Computed values

At the GW (G₀W₀@PBE) level, GeSi3 [P3m1] shows a computed band gap of 0.88 eV.

At the GW (G₀W₀@PBE) level, ordered Sn$_{0.5}$Ge$_{0.5}$O$_{2}$ [I$\bar{4}$m2] (-1.2% uniaxial strain along [001]) shows a computed band gap of 2.66 eV.

According to r²SCAN, ZnTe [P63/mmc] (at 1 GPa) has a computed band gap of 0.00 eV. As measured, ZnTe (zinc blende, F-43m) at ambient pressure has a band gap of 2.25 eV.

At the r²SCAN level, ordered FeGe$_{0.5}$Si$_{0.5}$ [P2$_{1}$] (at 4.5 GPa) shows a computed band gap of 0.00 eV.

According to HSE, CsLi$_{2}$Cl$_{3}$ [Cmcm] has a computed band gap of 6.91 eV.

According to PBE+D3(BJ), 1T-tantalum diselenide (-2.25% biaxial strain in the (0001) plane, other dimensions held) has a computed band gap of 0.00 eV. As measured, unstrained TaSe2 (phase not stated) has a band gap of 0 eV (a metal, no gap).

At the rSCAN level, CrMoN$_{2}$ [P$\bar{6}$m2] (remark: not the ground state) shows a computed band gap of 0.00 eV.

According to r2SCAN+D3(BJ), Mo2SSe2Te [P3m1] (P3m1 order with 23% unlike pairs) has a computed band gap of 0.59 eV.

According to PBE+D3(BJ), hexagonal WVS4 [P-6m2] (biaxial ε∥ = +0.5%, (0001) plane) has a computed band gap of 0.00 eV.

At the rev-vdW-DF2 level, ordered W$_{0.5}$Mo$_{0.5}$O$_{3}$ [P2$_{1}$/m] shows a computed band gap of 1.09 eV.

At the GGA-PBEsol level, Zr3Fe4Sb2 [P-62m] (at 4.5 GPa) shows a computed band gap of 0.00 eV.

According to PBE0@PBE, defect chalcopyrite CdAl$_{2}$Te$_{4}$ (+2% uniaxial strain along [100]) has a computed band gap of 2.89 eV.

According to PBE+D3, Sn$_{3}$CO$_{8}$ [P3m1] has a computed band gap of 0.16 eV.

At the PBE+D4 level, In$_{3}$AlGa$_{2}$P$_{6}$ [P31m] (-2% biaxial strain in the (0001) plane) shows a computed band gap of 1.09 eV.

At the HSE06@PBE level, ordered Cd$_{0.8}$Zn$_{0.2}$Te [Cm] (-1.5% biaxial strain in the (001) plane) shows a computed band gap of 1.57 eV. In experiments on unstrained Cd0.8Zn0.2Te (alloy, F-43m), the band gap is 1.57 eV (300 K, optical transmission cut-on).

At the HSE06@PBE level, ordered Mg$_{0.5}$Zn$_{0.5}$O [R3m] (+1.5% biaxial strain in the (0001) plane) shows a computed band gap of 3.29 eV. Measurements on Mg0.5Zn0.5O (alloy) find a band gap of 4.5 eV (film).

According to LDA, AlB5N6 [P-62m] (+4.5% biaxial strain in the (0001) plane) has a computed band gap of 2.84 eV.

At the r²SCAN level, Cu$_{2}$O (cuprous oxide) [Pn$\bar{3}$m] shows a computed band gap of 0.77 eV. When it is measured, the band gap is 2.1 eV (298 K).

At the GGA-PBEsol level, LiPdCu [Imma] (on the lattice of LiAuCu) shows a computed band gap of 0.00 eV.

According to GW (G₀W₀@PBE), SnSiO4 [Cmmm] (-0.75% biaxial strain in the (001) plane) has a computed band gap of 4.29 eV.

At the WC level, AgMgGa$_{2}$Ge$_{2}$ [P3m1] shows a computed band gap of 0.00 eV.

According to GGA-PBEsol, Ru$_{4}$Pd$_{3}$ [R3] (at 10 GPa) has a computed band gap of 0.00 eV.

At the GGA-PBE level, Heusler ZnCo$_{2}$Ge (on the lattice of FeCo2Ge) shows a computed band gap of 0.00 eV.

At the GFN1-xTB (tight binding) level, Ge3Si [P63mc] (-2.4% biaxial strain in the (0001) plane) (remark: doubtful: so small a gap may close between the k-points) shows a computed band gap of 0.02 eV.